Compound & Space group & Theory & V/N [Å^3/atom] & measured \\
\hline
KICl2 & P63/mmc & MACE-MPA-0 (machine-learned potential) & 43.9 & KICl2 (P21/c): volume 33.47 Å³/atom (diffraction) \\